Computed values

r2SCAN predicts that PdAlO2 [No. 166] has a volume of 10.4 Å³/atom.

r2SCAN+rVV10 gives Cs4ZnSb2 [No. 166] a volume of 51.5 Å³/atom.

r2SCAN gives Ti3O [R-3c] a volume of 13.6 Å³/atom. Experimentally, Ti3O (P-31c) has a volume of 13.72 Å³/atom (diffraction).

r2SCAN gives aluminum(III) oxide [No. 12] a volume of 13.1 Å³/atom. In experiments on Al2O3 (R-3c), the volume is 8.47 Å³/atom (300 K, diffraction).

r2SCAN+rVV10 gives PbTb5Te5 [No. 12] a volume of 31.9 Å³/atom.

HSE06 gives CaTa3ON5 [No. 63] a volume of 12.2 Å³/atom.

r2SCAN+rVV10 gives InTeBr [No. 156] a volume of 36.9 Å³/atom. Experimentally, InTeBr (P21/c) has a volume of 34.31 Å³/atom (diffraction).

r2SCAN gives HfCuSi [No. 139] a volume of 15.1 Å³/atom.

HSE06 predicts that Ca2AgO3 [No. 2] has a volume of 13.8 Å³/atom.

r2SCAN predicts that InAlSi2O6 [I41/a] has a volume of 15.3 Å³/atom.

r2SCAN gives Li8CuAg2AuSb4 [I-42m] a volume of 17.3 Å³/atom.

r2SCAN+U gives La3Mo2O10 [No. 1] a volume of 14.4 Å³/atom.

r2SCAN gives VCrPdAu [I-4m2] a volume of 15.2 Å³/atom.

HSE06 predicts that La2HfO5 [Pnma] has a volume of 16.3 Å³/atom.

r2SCAN+U+rVV10 predicts that V2OF9 [No. 2] has a volume of 12.7 Å³/atom.

HSE06 gives Th2N2S [No. 164] a volume of 19.2 Å³/atom.

r2SCAN predicts that Cu3TaSe2S2 [No. 35] has a volume of 21.7 Å³/atom.

r2SCAN predicts that YWB4 [Pbam] has a volume of 10.6 Å³/atom.

r2SCAN predicts that LiO2 [Cmc21] has a volume of 8.8 Å³/atom. When LiO2 (Fm-3m) is measured, the volume is 8.59 Å³/atom (diffraction).

r2SCAN+rVV10 gives CaCdSe2 [R-3m] a volume of 24.2 Å³/atom.

r2SCAN+rVV10 predicts that nitryl fluoride [No. 2] has a volume of 12.8 Å³/atom.

r2SCAN predicts that ScRuZnH6 [No. 216] has a volume of 7.8 Å³/atom.

r2SCAN+rVV10 gives disodium trisulfide [No. 5] a volume of 21.6 Å³/atom.

r2SCAN+rVV10 predicts that Ca2In13Sb [No. 123] has a volume of 25.8 Å³/atom.

r2SCAN predicts that Pd5Zn2In2 [No. 164] has a volume of 15.7 Å³/atom.

r2SCAN predicts that CoRhSi4 [No. 141] has a volume of 13.6 Å³/atom.

r2SCAN gives Co20Ga3B6 [No. 225] a volume of 9.8 Å³/atom.

r2SCAN gives ScIrS3 [No. 62] a volume of 17.4 Å³/atom.

r2SCAN+rVV10 gives WSb2O8 [No. 7] a volume of 11.6 Å³/atom.

r2SCAN gives Mg3NbN3F [No. 221] a volume of 10.2 Å³/atom.

r2SCAN+rVV10 predicts that SnGeTe2 [Pm] has a volume of 30.1 Å³/atom.

r2SCAN gives SrCu4Zn2 [No. 62] a volume of 15.7 Å³/atom.